Fe2LaBaO6 (Fm-3m, no. 225) by r2SCAN meta-GGA (remark: doubtful) → volume 12.0 Å³/atom
Ga2Cs2SO3 (R-3m, no. 166) by DFT-LDA → volume 21.5 Å³/atom
HfGeO4 (P-4m2) by MS2 → volume 10.5 Å³/atom; vs experiment: HfGeO4 (I41/a): volume = 10.34 Å³/atom (diffraction)
ScTaAl2 (Pmn21), +2% biaxial strain in the (001) plane by DFT (PBEsol) → volume 18.7 Å³/atom
In (I4/mmm) by DFT (PBEsol) → volume 25.9 Å³/atom; vs experiment: volume = 26.02 Å³/atom (diffraction)
r-BN by rVV10 → volume 9.1 Å³/atom; vs experiment: BN (F-43m): volume = 5.91 Å³/atom (diffraction)
Ta2LiRbO6 (Fm-3m, no. 225) by DFT (PBEsol) → volume 12.6 Å³/atom
Fe3RuW2 (Ama2, no. 40), +0.5% (010) biaxial strain by DFT (PBEsol) → volume 12.6 Å³/atom
Mo2WTaSe8 (P-6m2, no. 187), -2.4% (0001) biaxial strain by PBE+D3(BJ) → volume 19.4 Å³/atom
FeB-type TiSi (Pnma, no. 62) by PET-OMat-S (machine-learned potential) → volume 15.5 Å³/atom
Ge7S3Se4 (R3m, no. 160), R3m-type order, 29% pairs of dissimilar atoms by DFT (PBE) → volume 22.8 Å³/atom
rhombohedral Sb (R-3m), -2% biaxial strain in the (0001) plane by PBE+D3(BJ) → volume 29.3 Å³/atom; vs experiment: unstrained Sb (R-3m): volume = 29.96 Å³/atom (4 K, diffraction)
InS (I4/mcm, no. 140), P = 2 GPa by DFT (PBEsol) → volume 22.7 Å³/atom; vs experiment: InS (Pnnm) at ambient pressure: volume = 23.29 Å³/atom (diffraction)
Zn3S2Se (P3m1, no. 156), -1.2% (11-20) biaxial strain by DFT (PBE) → volume 21.0 Å³/atom
HfWO4 (Pnc2, no. 30) by RPBE → volume 12.2 Å³/atom
fcc Ir (Fm-3m) by PET-OMAD-S (machine-learned potential) → volume 14.0 Å³/atom; vs experiment: volume = 14.15 Å³/atom (diffraction)
Fe5Gd2B2C2 (C2/m, no. 12) by PBE+U → volume 12.0 Å³/atom
ZrBaS2 (R-3m, no. 166), uniaxial strain ε = +0.75% along [1-100] by DFT (PBE) → volume 23.5 Å³/atom
Zn3InGaO6 (R3m) by PET-OMat-S+D3(BJ) (machine-learned potential) → volume 12.1 Å³/atom
27R-SiC (R3m, no. 160), uniaxial strain ε = -1% along [1-100] by MACE-MPA-0 (machine-learned potential) → volume 10.5 Å³/atom; vs experiment: unstrained SiC (27-layer polytype, R3m): volume = 10.34 Å³/atom (diffraction)
CuPt-ordered Ga2PAs by GFN1-xTB (tight binding) → volume 23.2 Å³/atom
PbScSe2I (I-4m2, no. 119) by MACE-MPA-0 (machine-learned potential) → volume 35.7 Å³/atom
L12 Pb3La by r2SCAN meta-GGA → volume 30.3 Å³/atom; vs experiment: volume = 29.52 Å³/atom (diffraction)
IrSrBaO4 (I4mm, no. 107), -1% (001) biaxial strain by SevenNet-0 (machine-learned potential) → volume 14.9 Å³/atom
Al2InP3 (P3m1, no. 156) by MACE-MPA-0 (machine-learned potential) → volume 22.5 Å³/atom
Ta3NbNi8 (P3m1) by PET-MAD-S 1.6 (machine-learned potential) → volume 12.6 Å³/atom
Be4I5Br3 (P1, no. 1), P = 0.5 GPa by PBE+D3(BJ) → volume 29.7 Å³/atom
MoReO6 (P21/m, no. 11) by rVV10 → volume 12.6 Å³/atom
RuCo4Cu (C2/m), +2.4% uniaxial strain along [100] by DFT (PBE) → volume 11.7 Å³/atom
SnS2 (Fd-3m, no. 227), uniaxial strain ε = +2% along [110] by DFT (PBEsol) → volume 23.4 Å³/atom
AlIn3As4 (R3m, no. 160), +1.5% (0001) biaxial strain by DFT (PBE) → volume 28.6 Å³/atom
Mo2W (P-3m1, no. 164), uniaxial strain ε = +1.2% along [0001] by EAM (force field) → volume 15.9 Å³/atom